Simulation summary

Crystal & Space group & Case & Method & Remark & Result & observed \\
\hline
LuCoC$_{2}$ & Amm2 & shear strain of +0.75% between the [001] and [010] directions & HSE12 & doubtful: the differences between the cells may be largely numerical noise or rounding; without LO-TO splitting & top optical phonon 1397 cm⁻¹ & - \\
ordered Zn$_{0.2}$Cd$_{0.8}$S$_{0.2}$Se$_{0.8}$ & Imm2 & - & PET-OMat-S (machine-learned potential) & - & volume 27.8 Å³ per atom & - \\
Ba$_{2}$Sr$_{2}$CuPdO$_{4}$Se$_{2}$ & I$\bar{4}$m2 & - & vdW-DF3-opt1 & - & volume 19.2 Å³ per atom & - \\
Ca$_{2}$VNi$_{2}$ & C2/m & - & PET-OMat-S (machine-learned potential) & - & shear modulus (Hill average) 27.70 GPa; Young's modulus (Hill average) 71.37 GPa; highest zone-centre vibration of the computed cell 247.0 cm⁻¹; Poisson's ratio (Hill average) 0.288; longitudinal speed of sound in a polycrystal 4.723 km/s; transverse speed of sound in a polycrystal 2.576 km/s & - \\
Cd2InPN4 & Pmn21 & - & PET-OMat-S (machine-learned potential) & - & volume 13.9 Å³ per atom & - \\
InBiTe$_{2}$ & R3m & - & r²SCAN & without LO-TO splitting & top optical phonon 123 cm⁻¹ & - \\
Ni3Sb & P63/mmc & - & r²SCAN & - & resistivity from phonons at 300 K (in the basal plane) 25.52 μΩ cm; resistivity from phonons at 300 K (along c) 10.64 μΩ cm; electron-phonon coupling constant λ 0.254; electrons' mean free path at 300 K 6.275 nm & - \\
trigonal BaSi$_{2}$ & P$\bar{3}$m1 & -1.5% biaxial strain parallel to (0001) & PET-OMAD-S (machine-learned potential) & - & volume 24.2 Å³ per atom & unstrained BaSi2 (P-3m1): volume = 25.20 Å³/atom (diffraction) \\
BaCaSnBi & Pmmm & - & HSE & without LO-TO splitting & top optical phonon 138 cm⁻¹ & - \\
HfW$_{2}$O$_{8}$ & P$\bar{3}$m1 & +1.6% biaxial strain parallel to (0001) & HSE06+D3 & - & computed band gap 5.27 eV & - \\
ordered Hf$_{1.5}$Ti$_{0.5}$CGe & P3m1 & - & optB88-vdW & - & energy of formation -0.87 eV per atom & - \\
RuRh4Al5 & P4/mmm & on the lattice of RuCo4Al5 & GGA-PBEsol & - & resistivity at 300 K 3.8 μΩ cm & - \\